First-principles data

Sc₂AgZn₃ (Fmmm)
functional: r²SCAN
lightness in the CIE L*a*b* color space: 76
redness (a*): 6
CIELAB b* (+ yellow, − blue): 5
chroma C*: 8

potassium hexafluorotitanate (P3̄m1)
functional: r²SCAN
volume per atom: 14 Å^3/atom
observed: volume 14.63 Å³/atom (diffraction)

YSc₂MgAu₄ (R3̄m)
functional: r²SCAN
4d-projected local density of states at the Fermi level per eV per yttrium atom: 0.60
3d-projected local density of states at the Fermi level per eV per scandium atom: 0.83
5d-projected local density of states at the Fermi level per eV per gold atom: 0.069

CuAu-ordered CuInS2 (P-4m2)
functional: r²SCAN
mean Bader atomic volume of copper: 14.3 Å^3
mean Bader atomic volume of indium: 18.8 Å^3
mean Bader atomic volume of sulfur: 25.9 Å^3

Sr₆Bi₂PI₃ (C2/m)
functional: r²SCAN+rVV10
calculated energy gap: 1.4 eV

LiMg₂OsH₇ (P6₃/mmc)
functional: r²SCAN shifted to the HSE06 gap
ordinary index n_o at 589 nm (E ⊥ c): 2.07
real part of the refractive index for E ∥ c at 589 nm: 1.96

CuMnP₂Se₆ (C2)
functional: r²SCAN+rVV10
electric field gradient V_zz at Cu: 3.79 ×10²¹ V/m²
EFG asymmetry parameter η at the Cu site: 0.01
unsigned quadrupole coupling constant (QCC) of Cu: 20.2 MHz
highest Cu NQR frequency: 10.1 MHz
electric field gradient V_zz at Mn: -1.12 ×10²¹ V/m²
EFG asymmetry parameter η at the Mn site: 0.45

CaRhAl11 (C2/m)
functional: r²SCAN
G: 44.7 GPa
Young's modulus: 115 GPa
transverse contraction ratio: 0.29
ρ_calc: 3.32 g/cc
K: 90.0 GPa
universal anisotropic index: 0.30

Zr3SBr7 (P3m1)
functional: r²SCAN+rVV10
minimum zirconium–sulfur bond distance d_min: 2.51 Å
minimum zirconium–bromine bond distance d_min: 2.67 Å

ErBe₁₃ (Fm3̄c)
functional: r²SCAN
G: 133 GPa
Young's modulus: 288 GPa
transverse contraction ratio: 0.08
ρ_calc: 3.62 g/cc
K: 115 GPa
universal anisotropic index: 0.04
observed: density 3.543 g/cm³ (X-ray density)

FeAl (P21/m)
functional: r²SCAN
bulk resistivity times mean free path along the axis where the product is largest: 32.2 ×10⁻¹⁶ Ω m²

Cu2MnTi3S8 (R-3m)
functional: r²SCAN
magnetization: 0.23 T
spin polarization at the Fermi level: 65 %